Calculated properties

We ran DFT (PBEsol) on ordered Ba₀.₅Ca₀.₅HfO₃ in P4/mmm and found that its V/N is 13.9 Å3/atom.
We ran PBE+D3(BJ) on ordered NbS₀.₅Se₁.₅ in P6̄m2 (+1.5% biaxial strain in the (0001) plane, other dimensions held) and found that its average nearest-neighbor distance is 2.564 Å, its shortest Se–neighbor distance in the first coordination shell is 2.601 Å and its first-shell Se bond distance (max.) is 2.621 Å.
When Sr₂TiPbO₆ in P4/mmm is calculated with DFT (PBEsol), the calculated smallest valence-to-conduction band gap at the same k-point is 1.739 eV.
We ran HSE06@PBE on ordered AsSbSe₀.₅Te₂.₅ in Pm (+1% biaxial strain in the (001) plane, other dimensions held) (remark: doubtful: the k-points may have missed a band edge, or a crossing of bands) and found that its calculated smallest valence-to-conduction band gap at the same k-point is 0.381 eV.
When wurtzite LiBr in P63mc is calculated with vdW-DF-cx, the V/N is 26.0 Å3/atom. Experiment gives LiBr (Fm-3m) a volume of 20.81 Å³/atom (diffraction).
We ran DFT (PBE) on ordered In₀.₄Ga₀.₄Al₀.₂Sb in R3m (+1.5% biaxial strain in the (0001) plane) and found that its lowest zone-center optical phonon frequency (negative if imaginary) is 27.35 cm^-1.
When Hf₃MoC₄ in R3̄m is calculated with DFT (PBEsol), the V/N is 11.6 Å3/atom.
When Nb₄AlC₃ MAX phase (at 8 GPa) is calculated with DFT (PBEsol), the lattice parameter along the a axis is 3.090 Å, the c is 23.81 Å, the ρ_calc is 7.332 g/cm³, the average nearest-neighbor distance is 2.245 Å, the shortest Al–neighbor distance in the first coordination shell is 2.825 Å and the first-shell Al bond distance (max.) is 3.090 Å. In experiments on Nb4AlC3 (P63/mmc) at ambient pressure, a = 3.13, c = 24.12 Å and the density is 6.98 g/cm³.
We ran PBE+U on TmFe₂In in Fm3̄m and found that its magnetic moment per atom is 1.43 μ_B/atom.
We ran DFT (r2SCAN) on PbB₂SnO₆ in R3̄ and found that its directionally averaged hole effective mass (harmonic mean) is 1.881 m0.
We ran PET-OMAD-S (machine-learned potential) on Au in Im-3m and found that its V/N is 17.0 Å3/atom. In the lab, Au (Fm-3m) shows a volume of 16.96 Å³/atom (diffraction).
We ran DFT (LDA) on NaCl and found that its V/N is 20.5 Å3/atom. As measured, it has a volume of 22.43 Å³/atom (298 K, diffraction).
When Pt₃Pd₃GeSi₂ in Amm2 is calculated with rSCAN, the V/N is 14.8 Å3/atom.
We ran PBE+D3(BJ) on VPtS4 in P2/m (at 1 GPa) and found that its V/N is 17.0 Å3/atom.
When SnPb₅Si₂ in P3m1 is calculated with DFT (PBE), the lowest zone-center optical phonon frequency (negative if imaginary) is 16.00 cm^-1.
When 2H-GaS (+1.5% uniaxial strain along [1-100]) is calculated with GW (G0W0@PBE), the calculated smallest valence-to-conduction band gap at the same k-point is 2.622 eV. Experiment gives unstrained GaS (P63/mmc) a smallest direct gap of 2.92 eV (modulated reflectance at room temperature).
When VPt₃Se₈ in P3̄m1 (+1% uniaxial strain along [1-100]) is calculated with PBE+D3(BJ), the calculated band gap is 0.00 eV.
We ran DFT (r2SCAN) on GeSb in Fm3̄m and found that its calculated band gap is 0.00 eV.
We ran LAK on YLaAl₂O₆ in R3 (remark: doubtful: it includes the strain energy of another functional's geometry) and found that its formation energy from the elements is -3.38 eV atom⁻¹.
When Ba2LaCu2TlO7 in Pmm2 is calculated with DFT (PBEsol), the lattice parameter along the a axis is 3.881 Å, the b lattice parameter is 12.51 Å, the c is 3.908 Å, the ρ_calc is 7.502 g/cm³ and the average nearest-neighbor distance is 2.164 Å.
We ran DFT (PBE) on SnSi₂Ge₃ in Imm2 (-2.4% biaxial strain in the (001) plane) (remark: without LO-TO splitting) and found that its highest Γ-point phonon frequency is 399 cm^-1.
We ran DFT (r2SCAN) on ordered In₀.₄Ga₀.₆As in C2 (remark: doubtful: it includes the strain energy of another functional's geometry) and found that its formation energy from the elements is -0.42 eV atom⁻¹.
We ran DFT (r2SCAN) on MoN in P6₃/mmc (+1.6% biaxial strain in the (0001) plane) and found that its calculated band gap is 0.00 eV. When unstrained MoN (hexagonal, ordered, P63mc) is measured, the band gap is 0 eV (a metal, no gap).
When ordered Ga₀.₅Al₀.₅Se₀.₅S₀.₅ in P3m1 is calculated with optB88-vdW, the calculated band gap is 1.30 eV.